| formula | space group | method | result | experiment |
|---|---|---|---|---|
| SiSeS | I2_12_12_1 | hybrid DFT (HSE06) | calculated smallest direct gap 3.53 eV | - |
| AlVO2(OH)2 | C2/m | hybrid DFT (HSE06) | calculated smallest direct gap 3.22 eV | - |
| PbGa2O5 | Cmcm | hybrid DFT (HSE06) | calculated smallest direct gap 2.58 eV; theoretical density 7.14 g cm⁻³; E_hull (compound itself excluded from the hull) 86 meV per atom | - |
| YTaRu4SnGe | P4/mmm | hybrid DFT (HSE06) | calculated smallest direct gap 0.51 eV | - |
| Ba2Y2O5 | C2/m | hybrid DFT (HSE06) | calculated smallest direct gap 4.52 eV | - |
| KMo2O4 | P-1 | hybrid DFT (HSE06) | calculated smallest direct gap 1.06 eV; theoretical density 5.25 g cm⁻³; E_hull (compound itself excluded from the hull) 5 meV per atom | - |
| AlSbO4 | Cmm2 | hybrid DFT (HSE06) | calculated smallest direct gap 1.14 eV; theoretical density 5.79 g cm⁻³; E_hull (compound itself excluded from the hull) 40 meV per atom | - |
| OsGaAl | Fdd2 | HSEsol | calculated smallest direct gap 1.72 eV; calculated Eg^SOC 1.13 eV; theoretical density 11.67 g cm⁻³; E_hull (compound itself excluded from the hull) 5 meV per atom | - |
| Ba3Nb5O14N | P2 | r²SCANh | calculated smallest direct gap 2.27 eV; calculated Eg^SOC 2.25 eV; theoretical density 5.72 g cm⁻³; E_hull (compound itself excluded from the hull) 34 meV per atom | - |
| ordered Ga0.5Al0.5N | P3m1 | DFT (r2SCAN) | calculated smallest direct gap 3.38 eV | - |
| OsOBr2 | Immm | r²SCAN+rVV10 | calculated smallest direct gap 0.54 eV | - |
| IrSbTe | P213 | hybrid DFT (HSE06) | calculated smallest direct gap 1.61 eV; calculated Eg^SOC 1.22 eV | - |
| MnSe | P6_3/mmc | hybrid DFT (HSE06) | calculated smallest direct gap 2.90 eV; calculated Eg^SOC 2.07 eV | MnSe (F-43m): band gap 3.4 eV (film); MnSe (NaCl type, Fm-3m): band gap 2.5 eV |
| Zr3TiNb4O12N4 | P1 | hybrid DFT (HSE06) | calculated smallest direct gap 3.21 eV; calculated Eg^SOC 3.13 eV; theoretical density 5.97 g cm⁻³; E_hull (compound itself excluded from the hull) 22 meV per atom | - |
| SiNF7 | R3m | HSE06+D3 | calculated smallest direct gap 8.44 eV; theoretical density 1.76 g cm⁻³; E_hull (compound itself excluded from the hull) 17 meV per atom | - |
| Pd3Pt5Se8 | P2/m | hybrid DFT (HSE06) | calculated smallest direct gap 0.88 eV; calculated Eg^SOC 0.63 eV; theoretical density 10.12 g cm⁻³; E_hull (compound itself excluded from the hull) 11 meV per atom | - |
| AgAlSi2AsP3 | P1 | hybrid DFT (HSE06) | calculated smallest direct gap 1.78 eV; calculated Eg^SOC 1.73 eV | - |
| GeSiAs | R-3m | hybrid DFT (HSE06) | calculated smallest direct gap 0.63 eV | - |
| Al2SiO5 | Imm2 | DFT (r2SCAN) | calculated smallest direct gap 6.20 eV | Al2SiO5 (Pnma): band gap 9.1 eV (single crystal, XPS valence edge plus core-level electron energy loss onset) |
| Mg4CuAg3Sb4 | I-4c2 | hybrid DFT (HSE06) | calculated smallest direct gap 0.73 eV | - |
| ZnSi2PN5 | P2_1 | hybrid DFT (HSE06) | calculated smallest direct gap 5.46 eV | - |
| Pb2O3 | Pnma | hybrid DFT (HSE06) | calculated smallest direct gap 2.62 eV; theoretical density 8.46 g cm⁻³; E_hull (compound itself excluded from the hull) 55 meV per atom | Pb2O3 (monoclinic, P21/c): density 10.05 g/cm³ |
| LaVO4 | P2_1/c | r²SCAN+U | calculated smallest direct gap 4.06 eV | - |
| CaZr2Ge2O6(BO3)2 | R-3 | hybrid DFT (HSE06) | calculated smallest direct gap 6.20 eV; calculated Eg^SOC 6.14 eV | - |